DFT results

Crystal, Space group, System, Method, Remark, Result, expt.
SnZnSe2, "I4/mcm, no. 140", -, PET-OMAD-S (machine-learned potential), doubtful, elastic constant C44 0.52 GPa; Poisson's ratio (Hill average) 0.437, -
CdZnMo2O8, P2, +1.6% biaxial strain in the (100) plane, PBEsol, -, "energy relative to the unstrained cell 2.812 meV/atom; mean in-plane stress, positive in tension 2.955 GPa", -
GaAl2Sb3, "I-4m2, no. 119", -, PBEsol, -, density 4.651 g/cm³; mean distance to the nearest neighbour 2.661 Å; lattice constant a 4.356 Å; lattice constant c 18.40 Å; mean distance from the Sb site to its 4 nearest neighbours 2.664 Å, -
CuAlOSe, R3m, -, PBE, -, lattice constant a 3.339 Å; lattice constant c 19.58 Å; density 4.889 g/cm³; mean distance to the nearest neighbour 2.039 Å, -
MnFe2Si, "R-3m, no. 166", "(11-20) biaxial strain, ε∥ = -3%, ε⊥ = 0", PBE, doubtful, net magnetic moment 0.0 μB/atom, unstrained MnFe2Si (Fm-3m): saturation moment per atom = 0.525 μB (magnetization)
Ga7PAs6, R3m, -3.6% biaxial strain in the (0001) plane, PBE, -, lattice constant a 3.895 Å; lattice constant c 70.37 Å; density 5.220 g/cm³; mean distance to the nearest neighbour 2.414 Å; shortest distance from Ga to its first shell of neighbours 2.382 Å; longest distance from Ga to its first shell of neighbours 2.483 Å, -
ordered AlAs0.5P0.5, "P3m1, no. 156", -, PBE, -, lattice constant a 3.964 Å; lattice constant c 6.512 Å; density 2.996 g/cm³; mean distance to the nearest neighbour 2.412 Å; shortest distance from As to its first shell of neighbours 2.451 Å; longest distance from As to its first shell of neighbours 2.485 Å, -
KCaZrTaO6, "F-43m, no. 216", -, PBEsol, -, volume 13 Å³/atom, -
HfSn3S8, "C2/m, no. 12", (100) plane strained biaxially by +1%, r2SCAN+D3(BJ), -, volume 23 Å³/atom, -
Sn2CGe, "R3m, no. 160", (0001) plane strained biaxially by +2.25%, LDA, -, "density of states within about 0.2 eV of the Fermi level 0.169 states/eV per atom; mean Fermi velocity 4.204 10⁵ m/s; energy relative to the unstrained cell 9.158 meV/atom; mean in-plane stress, positive in tension 3.125 GPa", -
Y3Si2F, "P-4m2, no. 115", -, PET-MAD-S 1.6 (machine-learned potential), -, shear modulus (Hill average) 14.80 GPa; Young's modulus (Hill average) 41.47 GPa; elastic constant C11 88.54 GPa; elastic constant C12 55.44 GPa; elastic constant C13 62.18 GPa; elastic constant C33 94.07 GPa, -
InAl2P2As, "P3m1, no. 156", [1-100]–[11-20] shear strain: +2.25%, PBE, -, mean distance to the nearest neighbour 2.446 Å; shortest distance from In to its first shell of neighbours 2.572 Å; longest distance from In to its first shell of neighbours 2.579 Å, -